Within MS2, hexagonal ordered Pt<sub>2</sub>In<sub>0.5</sub>Ga<sub>0.5</sub> (space group P-6m2) is found to have a DOS within ~0.2 eV of E<sub>F</sub> of 0.291 states/eV per atom.
Within PBE+D4, rhombohedral MgI<sub>2</sub> (space group R-3m) is found to have a lowest zone-center optical phonon frequency (negative if imaginary) of 64.47 cm⁻¹.
Within GFN1-xTB (tight binding), monoclinic GeSi<sub>2</sub>N<sub>4</sub> (space group Pm) (under biaxial strain of +2.4% in the (100) plane) is found to have an average volume per atom of 12.1 Å³/atom.
Within r²SCAN, a sheet of ZrNCl (+1.5% uniaxial strain in its plane, at right angles to a shortest lattice vector) (remark: without LO-TO splitting) is found to have a highest Γ-point phonon frequency of 671 cm⁻¹.
rhombohedral ordered FeCo<sub>2</sub>In<sub>0.5</sub>Al<sub>0.5</sub> (space group R-3m) (ε<sub>biax</sub> = +3.6% in the (0001) plane, all other strains zero) was studied in PBEsol, where its magnetization M equals 1.26 μ_B/atom.
Within PBEsol, delafossite AlCuO<sub>2</sub> (space group R-3m) is found to have an average volume per atom of 9.9 Å³/atom. Measurements on it find a volume of 10.04 Å³/atom (diffraction).
Within r²SCAN, cubic CsSe<sub>2</sub>O<sub>6</sub> (space group Fd-3m) is found to have a unit-cell parameter a of 9.800 Å, a crystal density of 5.461 g/cc and a ⟨d<sub>NN</sub>⟩ of 1.987 Å.
Within PBEsol, tetragonal ordered Ba<sub>0.5</sub>Sr<sub>0.5</sub>O (space group P4/mmm) (at a pressure of 6 GPa) (remark: without LO-TO splitting) is found to have a highest Γ-point phonon frequency of 319 cm⁻¹.
monoclinic InB<sub>3</sub>O<sub>6</sub> (space group C2) was studied in PBE, where its enthalpy of formation equals -2.19 eV per atom.
orthorhombic In<sub>2</sub>Sc<sub>2</sub>YN<sub>5</sub> (space group Imm2) was studied in AM05, where its CBM effective mass equals 0.26 mₑ.
Within PBE, Li2PdO2 (space group Immm) (-2.25% uniaxial strain along [010], other dimensions held) is found to have a calculated E<sub>gap</sub> of 1.29 eV.
tetragonal ordered Ba<sub>0.5</sub>Ca<sub>0.5</sub>TiO<sub>3</sub> (space group P4mm) (under biaxial strain of -3% in the (001) plane) was studied in MS2, where its CBM effective mass equals 0.81 mₑ.
hexagonal FeMnAs (space group P-62m) was studied in WC, where its magnetization M equals 1.40 μ_B/atom.
Within rev-vdW-DF2, hexagonal ordered W<sub>0.5</sub>Mo<sub>0.5</sub>Te<sub>2</sub> (space group P-6m2) (remark: without LO-TO splitting) is found to have a highest Γ-point phonon frequency of 283 cm⁻¹.
rhombohedral KO<sub>3</sub>Br (space group R3m) was studied in PBE (remark: without LO-TO splitting), where its highest Γ-point phonon frequency equals 759 cm⁻¹.
Within PBEsol, monoclinic Pt<sub>3</sub>Ta<sub>5</sub>Si<sub>8</sub> (space group Pm) (under biaxial strain of +0.75% in the (001) plane) is found to have an average volume per atom of 15.0 Å³/atom.